First-principles data

C4NbSi3 (space group #160) | SevenNet-l3i5 (machine-learned potential) | energy of formation -0.09 eV per atom
Gd2MnIr4As3 (space group P-4m2) | r2SCAN | elastic constant C13 135.4 GPa | elastic constant C33 241.3 GPa | elastic constant C44 61.81 GPa | largest spin moment on one atom 7.061 μB | Poisson's ratio (Hill average) 0.335 | longitudinal speed of sound in a polycrystal 4.461 km/s
Pb3Mg3SSe5 (space group P3m1), +1.5% shear strain between [0001] and [1-100] | rSCAN | calculated smallest direct gap 1.290 eV
FeCoPtNi (space group Pmmm) | LDA | net moment 1.35 μB per atom [observed: Fe0.25Co0.25Ni0.25Pt0.25 (alloy, Fm-3m): saturation moment per atom = 1.456 μB (50 K, isothermal magnetization curve)]
Nb3WTi2C6 (space group P-3m1) | HSE06 | calculated band gap 0.00 eV
PuZn2 (space group #227) | mBEEF | density of states within about 0.2 eV of the Fermi level 1.607 states/eV per atom | spin polarisation near the Fermi level 50.59 % | largest spin moment on one atom 5.569 μB
NaGdRuH6 (space group F-43m) | SevenNet-0 (machine-learned potential) | volume 9.9 Å³ per atom
AsIn6N4P (space group #156) | PBEsol | energy of formation 0.08 eV per atom
C3Ge2Si4Sn (space group #44), -0.5% biaxial strain parallel to (100) | GFN1-xTB (tight binding) | volume 16.2 Å³ per atom
As3In7P3Sb (space group #44) | PBEsol | elastic Debye temperature 247.3 K
AlMn (space group #221), +2.4% biaxial strain in (001), no Poisson relaxation | r2SCAN (remark: doubtful) | energy relative to the unstrained cell 10.15 meV/atom | mean in-plane stress, positive in tension 4.370 GPa
PdUZn4 (space group #216) | PBEsol | net moment 0.50 μB per atom
Co2PtSc (space group #123), +−+− spin arrangement | HSE06 (remark: doubtful: the cells may be in different spin or electronic states, so their differences needn't come from the stated change) | density of states within about 0.4 eV of the Fermi level 0.323 states/eV per atom | energy relative to the parallel start 40.28 meV per Co atom
Pb7Se4SnTe4 (space group #6), -1.6% biaxial strain parallel to (010) | HSE06 | calculated band gap 0.50 eV
MnV4 (space group #87) | WC | density of states within about 0.2 eV of the Fermi level 1.094 states/eV per atom
MnRuSi (space group Cm) | PBEsol | energy of formation -0.52 eV per atom
Ruddlesden–Popper O7Sr3V2 | PBEsol (remark: doubtful) | volume 12.1 Å³ per atom
TiAu4 (space group I4/m), +1% biaxial strain in the (001) plane | r2SCAN | volume 17.0 Å³ per atom
GeMnRu (space group #194) | LDA (remark: doubtful: the cell is unstable against strain in DFT) | elastic constant C11 241.3 GPa | elastic constant C12 362.7 GPa | elastic constant C13 103.9 GPa | elastic constant C33 415.8 GPa | elastic constant C44 20.65 GPa
BaFeO6ScSr (space group #216) | SevenNet-0 (machine-learned potential) (remark: not the ground state) | volume 12.8 Å³ per atom
Al2Ta (space group #181) | HSE06 | calculated band gap 0.00 eV
Mn3Co4Al (space group Cmcm) | PET-OMat-S (machine-learned potential) | shear modulus (Hill average) 96.03 GPa | Young's modulus (Hill average) 248.4 GPa | highest zone-centre vibration of the computed cell 351.5 cm⁻¹ | energy relative to the I4/mmm order 2.902 meV/atom | Poisson's ratio (Hill average) 0.293 | longitudinal speed of sound in a polycrystal 6.515 km/s
GaMn3 (space group #194) | PBEsol (remark: not the ground state) | density of states within about 0.2 eV of the Fermi level 1.508 states/eV per atom | spin polarisation near the Fermi level 62.39 % | largest spin moment on one atom 1.040 μB | magnetocrystalline anisotropy (positive for an easy axis) -0.158 meV/atom | magnetocrystalline anisotropy per volume (positive for an easy axis) -2.228 MJ/m³ | orbital moment of the most magnetic element 0.001 μB [observed: GaMn3 (D0_22, I4/mmm): magnetic anisotropy constant = 1 MJ/m³ (298 K); GaMn3 (I4/mmm): ordered moment = 3 μB (powder, for Mn, neutron diffraction)]
Hg4Se5TeZn2 (space group #156) | Stillinger-Weber (force field) (remark: without LO-TO splitting) | top optical phonon 313 cm⁻¹